Calculated properties

crystal & symmetry & case & functional & remark & result & measured \\
\hline
trigonal Zn3SSeTe & No. 156 & +1.5% biaxial strain parallel to (0001) & PBE & - & electron band mass 0.09 mₑ & - \\
ZrMoN2 & P-3m1 & -2% uniaxial strain along [1-100] & PBE+SOC & - & D(E) averaged from about 0.2 eV below to about 0.2 eV above E_F 0.314 states/eV per atom; average Fermi velocity 3.397 10⁵ m/s & - \\
ordered ZrTa0.5Nb0.5S2Se2 & - & nanosheet, biaxial strain ε_∥ = -0.75% & r2SCAN & doubtful & workfunction 5.27 eV & - \\
tetragonal dysprosium oxide telluride & No. 139 & +1.5% biaxial strain parallel to (001) & PBE & - & length of lattice vector a 4.011 angstrom; length of lattice vector c 12.56 angstrom; theoretical density 7.965 g/cm^3; average nearest-neighbor distance 2.518 angstrom; d_min(O–first shell) 2.268 angstrom; distance from O to its farthest first-shell neighbor 2.268 angstrom & unstrained Dy2O2Te (I4/mmm): a = 3.923, c = 12.403 Å (X-ray diffraction) \\
W4Mo & R-3m & - & PET-OMAD-S (machine-learned potential) & - & lowest q = 0 optical phonon frequency ν_opt (minus sign if imaginary) 154.8 cm^-1 & - \\
monoclinic AlSc3O6 & No. 8 & +0.8% [010] uniaxial strain & rigid-ion Morse (force field) & - & energy relative to the unstrained structure 0.559 meV per atom; applied uniaxial stress (σ > 0 for tension) 1.949 GPa & - \\
rhombohedral GeIn2STe3 & No. 160 & - & LDA & - & ΔH_f -0.30 eV per atom & - \\
orthorhombic NbTa2Ge6 & No. 21 & - & PBE & - & D(E) averaged from about 0.2 eV below to about 0.2 eV above E_F 0.392 states/eV per atom & - \\
orthorhombic SbNbTe4 & No. 65 & - & LDA & - & ΔH_f 0.02 eV per atom & - \\
tetragonal SnSi11 & No. 115 & - & PBEsol & - & lowest q = 0 optical phonon frequency ν_opt (minus sign if imaginary) 63.57 cm^-1 & - \\
monoclinic NbTaO5 & No. 11 & - & PBE & doubtful & directional harmonic mean hole mass ⟨1/m_h*⟩⁻¹ 2.193 mₑ & - \\
CrTiCN & Cm & - & revPBE & - & magnetic moment 0.00 μB/atom & - \\
SnZrTe4 & - & nanosheet & WC & - & D(E) averaged from about 0.2 eV below to about 0.2 eV above E_F 0.330 states/eV per atom & - \\
tetragonal ZnCa2N2 & No. 139 & +2.4% biaxial strain parallel to (001) & LDA (VWN) & - & electron band mass 1.30 mₑ & - \\
hexagonal Pb4CdS5 & No. 187 & - & PBEsol & - & theoretical density 6.112 g/cm^3; average nearest-neighbor distance 2.775 angstrom; length of lattice vector a 4.886 angstrom; length of lattice vector c 28.95 angstrom; avg. NN distance at the Pb site (4 neighbors) 2.835 angstrom & - \\
cubic InNa & No. 227 & - & PBE & - & theoretical energy gap 0.00 eV & - \\